Simulation summary

We ran PBEsol on Hf₂OF₅ (#71) and found that its average volume per atom is 17.0 Å^3/atom.
When TaRuFeIn (#216) is calculated with N12, the average volume per atom is 14.8 Å^3/atom.
We ran HSE06 on Ni5In2 (Cccm) (-3% biaxial strain in the (001) plane) and found that its average volume per atom is 13.0 Å^3/atom.
As measured, NaCNS (Pnma) has a volume of 19.36 Å³/atom (diffraction). We ran PBEsol on NaCNS (#57) and found that its average volume per atom is 17.5 Å^3/atom.
We ran PET-MAD-S 1.6+D3(BJ) (machine-learned potential) on ordered Mg₀.₅Zn₀.₅Te (#31) (under uniaxial strain of +3% in the [100] direction) and found that its average volume per atom is 30.7 Å^3/atom.
We ran HSE06 on UCo₄Sn (#216) (under uniaxial strain of +0.5% in the [111] direction) and found that its average volume per atom is 13.4 Å^3/atom.
We ran PET-OMat-S (machine-learned potential) on scheelite-type BaWO4 (I41/a) and found that its average volume per atom is 17.7 Å^3/atom.
When Hf₂V₃Fe (#166) is calculated with PBEsol, the average volume per atom is 15.2 Å^3/atom.
When YPd₄Cu₂Si (#166) ((0001)-plane biaxial strain: +1.5%) is calculated with PBEsol, the average volume per atom is 15.1 Å^3/atom.
We ran r2SCAN on Pd2PtCd2Se8 (C2/m) and found that its average volume per atom is 23.5 Å^3/atom.
Experimentally, AlPO4 (P3121) has a volume of 12.86 Å³/atom (diffraction). We ran r2SCAN on AlPO₄ (#4) and found that its average volume per atom is 15.3 Å^3/atom.
When CsAgPdSe2 (Imm2) is calculated with HSE06, the average volume per atom is 30.5 Å^3/atom.
When BaFeNiP₂O₈ (#146) is calculated with PBEsol, the average volume per atom is 12.0 Å^3/atom.
We ran r2SCAN on SrCu2CdSb2 (P-3m1) and found that its average volume per atom is 22.8 Å^3/atom.
When V₅Mo₃ (#123) (under uniaxial strain of +1.2% in the [001] direction) is calculated with PBEsol, the average volume per atom is 13.9 Å^3/atom.
We ran r2SCAN on TaNbRu₂Cu₄ (#25) and found that its average volume per atom is 13.6 Å^3/atom.